Crystal	Symmetry	Case	Functional	Remark	Volume [Å³/atom]	expt.
full-Heusler TaRu2Al	-	-	PBE	-	14.8	-
WMoIrCoCu4	No. 38	+1% biaxial strain in the (001) plane	r2SCAN	-	13.0	-
Co2NiSi6	No. 139	-	PBE	-	12.9	-
AcBr3	P63/m	-	PET-OMat-S (machine-learned potential)	-	34.6	volume = 33.06 Å³/atom (diffraction)
NaHTeO4	No. 14	-	MACE-MPA-0 (machine-learned potential)	-	15.1	-
SnSiO4	Cmmm	-	LDA	-	9.7	-
SnGe3	No. 160	+0.5% biaxial strain in the (0001) plane	SevenNet-0 (machine-learned potential)	-	27.1	-
YGaN2	No. 156	-	MACE-MPA-0 (machine-learned potential)	-	15.3	-
hcp Ta	-	-	r2SCAN	-	18.5	Ta (P-421m): volume = 18.44 Å³/atom (295 K, diffraction)
thortveitite-type Cd2V2O7	-	-	PBEsol	-	14.1	Cd2V2O7 (P-1): volume = 12.79 Å³/atom (296 K, diffraction)
Sr2Zn5Cd5	No. 187	-	PW91	-	21.2	-
MgGeSi2As4	No. 82	-	PBE	-	24.3	-
Cs2Cr2Sb2O7	No. 12	-	PBE+U	-	22.1	-
MgCd2Hg3Te6	P3m1	-	PBEsol	-	34.3	-
CuAu-ordered AlGaN2	-	-	PET-OMat-S (machine-learned potential)	-	11.2	-
Cu2Bi2PNCl2	No. 160	at 1.5 GPa	rVV10	-	20.2	-
InGaO3	No. 161	-1.5% biaxial strain in the (0001) plane	PBEsol	-	10.9	unstrained InGaO3 (P63/mmc): volume = 11.42 Å³/atom (diffraction)
MgBe3O4	No. 156	-	PBEsol	-	8.2	-
In2O3	C2/m	-	PBE	doubtful	14.4	In2O3 (R-3c): volume = 12.61 Å³/atom (diffraction)
RhFeCoSi	No. 216	-	MACE-MPA-0 (machine-learned potential)	-	12.2	-
Cd2HgF6	No. 164	-1.5% biaxial strain in the (0001) plane	r2SCAN	-	13.4	-
Ca3Ag3PAs2	P-6	+2.4% biaxial strain in the (0001) plane	MACE-MPA-0 (machine-learned potential)	-	22.1	-
CoPdSi2	P21	-	PET-OMat-S (machine-learned potential)	-	12.6	-
Ba3SrMo4O16	P1	-0.75% biaxial strain in the (010) plane	r2SCAN	-	16.1	-